| formula | space group | system | functional | remark | result | lab value |
|---|---|---|---|---|---|---|
| famatinite-type Cu₃SbSe₄(100) | - | 11.5 Å film | r2SCAN meta-GGA | - | work function Φ 5.14 eV | - |
| rutile-type IrO₂ | - | - | DFT-LDA | - | atomic volume 10.3 Å3/atom | volume = 10.68 Å³/atom (diffraction) |
| Ti₃NbC₂ | Imm2 | neutral Ti vacancy (V_Ti) (site 1 of 3), 24-atom cell, from the pure elements | GGA-PBEsol | - | energy of formation 4.50 eV | - |
| alpha-Fe(111) | - | 11.3 Å film | revPBE | doubtful: it includes the strain energy of another functional's geometry | surface energy 2.60 J/m2 | Fe (δ, Im-3m): mean surface energy = 2.08 J/m² (at the melting point) |